Computed values

* LiKP2O6 [P21/c]: r2SCAN+rVV10 atomic volume 13.5 Å³ per atom; vs expt.: volume 13.83 Å³/atom (diffraction)
* Ti2HoKO6 [Pbcm]: r2SCAN meta-GGA atomic volume 11.5 Å³ per atom
* LiYF4 (lithium yttrium fluoride) [I41/a]: r2SCAN+rVV10 atomic volume 11.8 Å³ per atom; vs expt.: volume 11.93 Å³/atom (diffraction)
* Bi2CdSr [I4/mmm]: GGA-PBE atomic volume 32.0 Å³ per atom
* SrCaGa2Si2 [P-6m2]: r2SCAN meta-GGA atomic volume 22.7 Å³ per atom
* LiPt2Zn [P4/mmm]: r2SCAN meta-GGA atomic volume 13.6 Å³ per atom
* RaB2S4 [C2/c]: r2SCAN+rVV10 atomic volume 21.4 Å³ per atom
* VCO4 [Cmm2]: r2SCAN+D4 atomic volume 13.4 Å³ per atom